First-principles data

InBi (indium monobismuthide) (P4/nmm, no. 129) by PBEsol → lattice constant a 4.873 Å, lattice constant c 4.910 Å, density 9.223 g/cm³, mean distance to the nearest neighbour 3.103 Å, shortest distance between two atoms 3.103 Å [expt.: a = 5.015, c = 4.771 Å (B10)]
MoGeSi (I4mm, no. 107) by PBE → lattice constant a 3.277 Å, lattice constant c 8.086 Å, density 7.523 g/cm³, mean distance to the nearest neighbour 2.639 Å, shortest distance between two atoms 2.636 Å
TiMoS₄ (P6̄m2, no. 187), Cl_S (next to 3 Mo), with 25% chlorine by r2SCAN+D3(BJ) → lattice constant a 3.243 Å, lattice constant c 12.28 Å, mean distance from the doped site to its 3 nearest neighbours 2.559 Å, change in volume per atom 1.162 %
CrAlB₃ (Cm, no. 8) by PBEsol → lattice constant a 7.315 Å, lattice constant b 2.940 Å, lattice constant c 4.749 Å, density 4.131 g/cm³, mean distance to the nearest neighbour 1.943 Å, β of the conventional cell 118.7 °
NbZrO4 (P4/mmm) by PBEsol → lattice constant a 3.553 Å, lattice constant c 4.971 Å, density 6.567 g/cm³, mean distance to the nearest neighbour 2.157 Å, mean distance from Zr to its 8 nearest neighbours 2.184 Å
W₃MoS₈ (P6̄m2, no. 187), Cl_S (site 2 of 4), substituted fraction x = 1/24 by r2SCAN+D3(BJ) → lattice constant a 3.168 Å, lattice constant c 24.75 Å, mean distance from the doped site to its 3 nearest neighbours 2.514 Å, change in volume per atom -0.115 %
ZrTa2C3 (P-3m1) by r2SCAN → lattice constant a 3.206 Å, lattice constant c 7.871 Å, density 11.59 g/cm³, mean distance to the nearest neighbour 2.252 Å, shortest distance between two atoms 2.234 Å
Cd3S2Se (C2) by PBE → lattice constant a 7.252 Å, lattice constant b 4.108 Å, lattice constant c 9.711 Å
SnGe₂ (Imm2, no. 44) by PBE → lattice constant a 4.283 Å, lattice constant b 12.85 Å, lattice constant c 6.065 Å, density 5.253 g/cm³, mean distance to the nearest neighbour 2.565 Å, shortest distance between two atoms other than H 2.502 Å
LiCu₂P₂ (I4/mmm, no. 139) by PBE → lattice constant a 3.899 Å, lattice constant c 9.534 Å [expt.: a = 3.887, c = 9.55 Å (diffraction)]
1T-hafnium disulphide, biaxially strained by -1% in the (0001) plane by PBE+D3(BJ) → lattice constant a 3.569 Å, lattice constant c 5.778 Å [expt.: unstrained HfS2 (CdI2 type, P-3m1): a = 3.635 Å]
In₂CTe (R3m, no. 160), at a (0001) biaxial strain of -1%, indices referred to the ordered structure's axes by PBE → lattice constant a 3.973 Å, lattice constant c 22.11 Å
WCrS₂Se₂ (P3m1, no. 156), N_S (next to 3 Cr), substituted fraction x = 1/8 by rev-vdW-DF2 → lattice constant a 3.166 Å, lattice constant c 12.53 Å, mean distance from the doped site to its 3 nearest neighbours 1.877 Å, change in volume per atom -1.300 %
InSe (indium(II) selenide) (R3m, no. 160) by PBE+D3(BJ) → lattice constant a 4.025 Å, lattice constant c 24.83 Å, density 5.543 g/cm³, mean distance to the nearest neighbour 2.655 Å, mean spacing of the layers 8.276 Å [expt.: a = 4.002, c = 24.961 Å (γ, single crystal), density = 5.59 g/cm³ (rhombohedral)]
MgZnO₂ (Pmn2₁, no. 31) by PBE → lattice constant a 3.299 Å, lattice constant b 5.669 Å, lattice constant c 5.238 Å, density 4.124 g/cm³, mean distance to the nearest neighbour 1.989 Å, shortest distance between two atoms 1.985 Å
YInN₂ (Imm2, no. 44) by PBE → lattice constant a 4.849 Å, lattice constant b 4.852 Å, lattice constant c 19.04 Å